First-principles data

According to LAK, Ge2SnSiO8 (P1, no. 1) (remark: doubtful: it includes the strain energy of another functional's geometry) has an energy of formation of -2.04 eV per atom. According to DFT (PBEsol), the AlGaPSb (11-20) surface (R3m, no. 160) (6.1 Å thick film) has an ionization potential of 5.05 eV. According to DFT (PBEsol), a Li atom occupying a Cd lattice site (Li_{Cd}) (site 6 of 6) in Cd3SSe2 (P3m1, no. 156) (substitution level 1/18) has a lattice constant a of 4.213 Å, a lattice constant c of 20.85 Å, a mean distance from the doped site to its 4 nearest neighbours of 2.499 Å and a change in volume per atom of -1.366 %. At the DFT (PBEsol) level, the (001) face of rhodium oxide (RhO2) (P4_2/mnm, no. 136) (7.8 Å thick film) shows a density of states within about 0.2 eV of the Fermi level of 0.897 states/eV per atom. At the PET-OMAD-S (machine-learned potential) level, the (010) face of Nb-Pt compound NbPt2 (Immm, no. 71) (5.9 Å thick film) shows a surface energy of 2.83 J/m². According to DFT (PBEsol), the (110) face of Mo-Fe-Pt compound MoFePt2 (P4/mmm, no. 123) (5.7 Å thick film) has a work function of 4.97 eV. According to HSE06 hybrid DFT, a neutral Se vacancy in a sheet of HfSSe (36-atom cell) (remark: doubtful: the step to a band edge, which was taken from another method's bands, may not hold here) has an ionization potential of 4.83 eV. At the SevenNet-l3i5 (machine-learned potential) level, the (11-20) face of Fe-Pt-Ni compound FePtNi2 (P-6m2, no. 187) (5.3 Å thick film) shows a surface energy of 1.93 J/m². At the DFT (PBEsol) level, the (001) face of Ni-Al compound NiAl2 (Immm, no. 71) (16.0 Å thick film) shows a work function of 4.15 eV. At the DFT (PBEsol) level, a two-dimensional crystal of Sb3In2GaSe6Te3 shows an energy of formation of -0.29 eV per atom. According to rev-vdW-DF2, the (001) face of chromium boride (CrB) (Cmcm, no. 63) (5.8 Å thick film) has a net moment of 0.27 μB per atom. At the PBEsol+D3(BJ) level, the rutile GeO2 (100) surface (P4_2/mnm, no. 136) (11.1 Å thick film) shows an ionization potential of 8.15 eV. At the PET-OMat-S+D3(BJ) (machine-learned potential) level, hessite (Ag2Te) shows a volume of 22.0 Å³ per atom. When Ag2Te (P21/c) is measured, the volume is 22.56 Å³/atom (297 K, diffraction). According to DFT (PBEsol), a neutral missing Ca atom (v_{Ca}) in CaSO4 (Pmn2_1, no. 31) (24-atom supercell) has a net spin moment of the cell of 2 μB and a largest spin moment on one atom of 0.242 μB. According to HSE06@PBE, orthorhombic MgSiN2 (Pna21) has a computed smallest direct gap of 6.010 eV. Experiment gives MgSiN2 (Pna21) a smallest direct gap of 6.35 eV (film, optical transmittance). At the DFT (PBE) level, cesium silver gold oxide (Cs4Ag3AuO4) (Fmm2, no. 42) (remark: doubtful: it includes the strain energy of another functional's geometry) shows an energy of mixing from CsAuO and CsAgO in the I4/mmm structure of -3.884 meV/atom.